First-principles data

Formula; Symmetry; Case; Method; Result; expt.
AsB₄P₃; #121; [001] axis strained uniaxially by -2%; HSE; calculated min. direct gap 1.733 eV; -
Se₂SnZn; #122; -; GGA-PBEsol; calculated min. direct gap 0.847 eV; -
CuFSeSr; #129; -; HSE; calculated min. direct gap 2.431 eV; CuFSeSr (P4/nmm): optical gap = 2.8 eV (at an unstated temperature, by optical transmission, on a film)
In2Ga3AlAs6; C222; +3% biaxial strain in the (001) plane; HSE; "calculated min. direct gap 0.730 eV; E(ε) − E(0) 13.47 meV per atom; average in-plane stress (tensile positive) 2.887 GPa"; -
Br₂CaPbSe₂Tl₂; #160; strained +3.6% in shear between [0001] and [11-20]; HSE; calculated min. direct gap 1.906 eV; -
CdCs₂Pb; #63; -; PBEsol+D3; calculated min. direct gap 0.219 eV; -
C₁₈H₁₆Cl₂N₄O₂Se₂; #2; -; rVV10; calculated min. direct gap 1.866 eV; -
Ag₂HgSe₂SiTe₂; #6; uniaxial strain ∥ [001]: -3.6%, transverse dimensions constant; HSE; calculated min. direct gap 0.658 eV; -
Ag₂Ba₂O₂Te₂Zn; #139; -; TASK; calculated min. direct gap 1.014 eV; -
β-HgS; #216; uniaxial strain ∥ [110]: +3.6%, transverse dimensions constant; ωB97X; calculated min. direct gap 4.419 eV; HgS (F-43m): optical gap = 0.54 eV (film, absorption edge from transmission and reflection)
GaSCl; Amm2; +0.75% biaxial strain in the (001) plane; HSE12; calculated min. direct gap 4.656 eV; -
GeO₂; #14; at the lattice parameters of TiO₂; DD-RSH-CAM; calculated min. direct gap 4.476 eV; unstrained GeO2 (rutile, P42/mnm): optical gap = 5.35 eV (direct-allowed transition)
BaO₃Sn₂; #15; P = 2 GPa; HSE; calculated min. direct gap 2.236 eV; -
Al₈As₄GaInP₆; #6; -1.5% isotropic strain within the (001) plane; HSE; "calculated min. direct gap 1.927 eV; E(ε) − E(0) 6.033 meV per atom; average in-plane stress (tensile positive) -2.924 GPa"; -
Al₂O₇Ti₂; #15; -; TM; calculated min. direct gap 3.687 eV; -
Ag₄GeS₆Si; #8; P = 2 GPa; HSE; calculated min. direct gap 2.339 eV; -
CdIn₄Se₇; #15; -; r²SCAN; calculated min. direct gap 0.615 eV; -
PtS₈TiZr₂; #10; uniaxial strain ∥ [010]: +3.6%, transverse dimensions constant; rev-vdW-DF2; calculated min. direct gap 0.360 eV; -
C4H9NO4Se; Pc; -; RS-DDH; calculated min. direct gap 7.252 eV; -
Al₂As₂Ga₃N₃; #5; -3% isotropic strain within the (001) plane; HSE12; calculated min. direct gap 2.508 eV; -
body-centered tetragonal NbO₂; #88; +1% equibiaxial strain in (001), other strain components zero; DSH; calculated min. direct gap 1.728 eV; -
H-type La₂O₇Si₂; -; [010] axis strained uniaxially by +0.75%; HSE; calculated min. direct gap 6.835 eV; -
MgPb₃S₂SeTe; #1; P = 1.5 GPa; mBJ; calculated min. direct gap 1.555 eV; -
C₁₈H₁₀F₃NO₆S₄; #2; -; PBE0; calculated min. direct gap 2.489 eV; -